orthorhombic Ti₃W [Cmcm], neutral W-on-Ti antisite (14-fold site), 32-atom simulation cell by r2SCAN+rVV10 -> density of electronic states g(E) within roughly 0.4 eV on either side of the Fermi level 1.364 states/eV per atom
MoCrC2 [P-3m1] by HSE06 -> density of electronic states g(E) within roughly 0.4 eV on either side of the Fermi level 0.353 states/eV per atom
tetragonal CaV₂O₄ [I4₁/amd] by PBEsol -> density of electronic states g(E) within roughly 0.4 eV on either side of the Fermi level 0.757 states/eV per atom, maximum site-projected spin moment 1.446 μB [experimental value: CaV2O4 (low-temperature monoclinic distorted CaFe2O4 type, P21/c): ordered moment = 1.3 μB (single crystal, for V, 4.2 K, zero-field 51V NMR)]
tetragonal Sc₄SiTe₃ [I4/mmm], I atom occupying a Te lattice site (site 1 of 2), sublattice concentration 1/15 by MS1 -> density of electronic states g(E) within roughly 0.4 eV on either side of the Fermi level 0.461 states/eV per atom